Sr2LaBiO6 in P21/c; G₀W₀@r2SCAN (with r2SCAN's spin-orbit coupling added); smallest direct bandgap in single-shot GW (G₀W₀) with spin–orbit effects 4.35 eV; calculated direct QP gap minus fundamental QP gap (G_0W_0, SOC included) 0.36 eV
Ta5Ge3B in P63/mcm, (0001) surface; DFT (r2SCAN); E_surf 2.16 J m⁻²
MoSi2-type Ti2Zn in I4/mmm; DFT (r2SCAN); mean energy for a set of vacant lattice sites 1.61 eV
NTaTi(201) surface in Cmmm; DFT (r2SCAN); work function Φ 4.22 eV
AlHf2N MAX phase, point defect Si(i); DFT (r2SCAN); Si binding energy (one added atom) 0.05 eV; partial atomic volume of a single added Si atom 6.1 Å^3; change in total magnetic moment of the cell on adding one Si atom 0.00 μB
BiInS2Se in Pnma; hybrid DFT (HSE06); calculated band gap Eg 2.19 eV
rock-salt VN in Fm-3m; DFT (r2SCAN); cell volume per atom 8.9 A^3/atom; vs experiment: volume = 8.82 Å³/atom (293 K, diffraction)
orthorhombic indium(III) molybdate, point defect Cu(i); DFT (r2SCAN); Cu binding energy (one added atom) -1.94 eV; partial atomic volume of a single added Cu atom -8.0 Å^3; change in total magnetic moment of the cell on adding one Cu atom 1 μB